Simulation summary

r2SCAN meta-GGA predicts that Mn4CoSiB2 (Amm2) has an average volume per atom of 10 Å³ per atom. r2SCAN meta-GGA gives TiIn (P4/mmm) an average volume per atom of 19 Å³ per atom. r2SCAN+rVV10 predicts that CaMg3Te4 (R-3m) has an average volume per atom of 27 Å³ per atom. r2SCAN+U gives Mn2IF3 (Pc) an average volume per atom of 20 Å³ per atom. r2SCAN meta-GGA gives Cr8B (I4/mmm) an average volume per atom of 13 Å³ per atom. r2SCAN+U predicts that CaFeO3 (P63/mmc) has an average volume per atom of 12 Å³ per atom. r2SCAN meta-GGA gives FeRu2B (P-6m2) an average volume per atom of 12 Å³ per atom. r2SCAN+U predicts that Cu2VO3 (C2/m) has an average volume per atom of 11 Å³ per atom. r2SCAN meta-GGA gives Ba2Sr2BeO5 (I-42m) an average volume per atom of 17 Å³ per atom. r2SCAN+rVV10 gives Cu4OI2 (C2) an average volume per atom of 21 Å³ per atom. rev-vdW-DF2 predicts that SnSiSe3 (Ibam) has an average volume per atom of 30 Å³ per atom. r2SCAN+rVV10 gives ThTe2 (Pnma) an average volume per atom of 32 Å³ per atom. r2SCAN+rVV10 gives Ge2TeS6 (C2) an average volume per atom of 27 Å³ per atom. r2SCAN+U+rVV10 predicts that MnSeO4 (Cmcm) has an average volume per atom of 13 Å³ per atom. When MnSeO4 (Pnma) is measured, the volume is 13.39 Å³/atom (diffraction). r2SCAN+U gives Cu3O4 (P21/c) an average volume per atom of 10 Å³ per atom. r2SCAN meta-GGA gives ZrRu2O5 (C2/m) an average volume per atom of 12 Å³ per atom. r2SCAN meta-GGA predicts that BaSiBi (P1) has an average volume per atom of 38 Å³ per atom. r2SCAN meta-GGA gives K4FeTe3 (Pnma) an average volume per atom of 41 Å³ per atom. r2SCAN meta-GGA predicts that RbNaZn2Se3 (C2/c) (no spin) has an average volume per atom of 28 Å³ per atom. r2SCAN meta-GGA predicts that LaRu2As2 (I4/mmm) has an average volume per atom of 19 Å³ per atom. r2SCAN meta-GGA gives ThSi (Pnma) an average volume per atom of 24 Å³ per atom. Measurements on it find a volume of 24.08 Å³/atom (diffraction). r2SCAN meta-GGA predicts that Ba2SiSb6 (C2/m) has an average volume per atom of 36 Å³ per atom. r2SCAN+U gives NiAl5O6(OH)6 (Pmn21) an average volume per atom of 7 Å³ per atom. r2SCAN meta-GGA predicts that Ti18TaFeC20 (I4/m) has an average volume per atom of 10 Å³ per atom. r2SCAN+rVV10 predicts that Zn2ZrS4 (Pm) has an average volume per atom of 21 Å³ per atom. r2SCAN+U predicts that Ni2InGaO5 (P-1) has an average volume per atom of 11 Å³ per atom. r2SCAN+rVV10 predicts that CaSnP2 (I-42d) has an average volume per atom of 26 Å³ per atom. r2SCAN meta-GGA predicts that HoIr3B (Pm-3m) has an average volume per atom of 15 Å³ per atom. r2SCAN+U gives LiNi5CoO8 (Immm) an average volume per atom of 9 Å³ per atom. r2SCAN meta-GGA gives ZrSi6 (Cmcm) an average volume per atom of 19 Å³ per atom. r2SCAN meta-GGA predicts that Cr5B4 (Pnma) has an average volume per atom of 9 Å³ per atom. r2SCAN+U gives MgCo2MnO4 (Pm) an average volume per atom of 12 Å³ per atom.